Simulation summary

At the DFT-PBEsol level, a sheet of TiSnSe4 (+4% biaxial strain in its plane) (remark: doubtful) shows a density of states within about 0.2 eV of the Fermi energy of 0.328 states/eV per atom.

At the PBEsol+D3(BJ)-ATM level, zinc-blende HgSe (+2.4% (111) biaxial strain, out-of-plane dimension fixed) shows a lowest Γ-point phonon frequency excluding acoustic modes (imaginary reported as negative) of 117.6 cm^-1.

According to PET-OMat-S (machine-learned potential), tetragonal TiNbRu2 (space group P4/mmm) (applied [110]–[001] shear of +3.6%) has a strain energy of 5.155 meV per atom and a shear stress of 3.002 GPa.

According to DFT-PBEsol, hexagonal Ga3N2Sb (space group P63mc) has a density of states within about 0.4 eV of the Fermi energy of 0.198 states/eV per atom.

At the SevenNet-0+D3(BJ) (machine-learned potential) level, rhombohedral Ga4TeSeS2 (space group R3m) shows a Hill-averaged shear modulus G_H of 11.66 GPa, an aggregate Young's modulus Y (VRH) of 29.54 GPa, an elastic tensor component C11 of 54.52 GPa, an elastic tensor component C12 of 18.16 GPa, an elastic tensor component C13 of 8.10 GPa and an elastic tensor component C33 of 27.06 GPa.

At the DFT-PBEsol level, monoclinic MnNi3O4 (space group P2/m) (+1% biaxial strain parallel to (001)) shows a cell parameter a of 3.004 Å, a unit-cell parameter b of 5.930 Å, a c of 4.125 Å, a ρ of 6.668 g/cm³, a mean distance to the closest neighbouring atom of 2.062 Å and a minimum first-shell distance around O of 2.062 Å.

According to DFT-PBE, an ultrathin sheet of FeCl3 has a largest atomic spin magnetic moment of 3.798 μB.

At the DFT-PBEsol level, tetragonal BeCd3O4 (space group I-42m) shows an average volume per atom of 13.2 Å^3/atom.

According to DFT (LDA), hexagonal ZrCo6Ge6 (space group P6/mmm) (+3% biaxial strain parallel to (0001)) has an average volume per atom of 13.1 Å^3/atom. Measurements on unstrained ZrCo6Ge6 (P6/mmm) find a volume of 13.32 Å³/atom (diffraction).

At the DFT-PBEsol level, trigonal Ba2TiVS6 (space group P-3m1) (+1% biaxial strain parallel to (0001)) (remark: doubtful) shows a density of states within about 0.2 eV of the Fermi energy of 0.352 states/eV per atom and a degree of spin polarisation around E_F of 43.00 %.

At the DFT-PBEsol level, tetragonal HfZrN2 (space group P4/nmm) shows a density of states within about 0.4 eV of the Fermi energy of 0.304 states/eV per atom.

At the r²SCAN+D3(BJ) level, rock-salt GaTe (space group Fm-3m) shows a N(E_F) of 0.363 states/eV per atom and a ⟨v_F⟩ of 12.39 10⁵ m/s.

At the PET-OMat-S (machine-learned potential) level, orthorhombic MnNiGe (space group Pnma) (uniaxially strained by +1.2% along [010]) shows a strain energy of 0.465 meV per atom and an axial stress under uniaxial loading (tensile positive) of 0.974 GPa.

According to PBEsol+D3(BJ), kyawthuite (BiSbO4) (applied [010]–[001] shear of +3.6%) has an average electron effective mass of 0.72 m_0.

According to DFT-r2SCAN, monoclinic MnVSi2 (space group P21) has a theoretical E_gap of 0.00 eV.

According to DFT-PBEsol, YGaN2 (space group P3m1) has a lowest Γ-point phonon frequency excluding acoustic modes (imaginary reported as negative) of 119.0 cm^-1.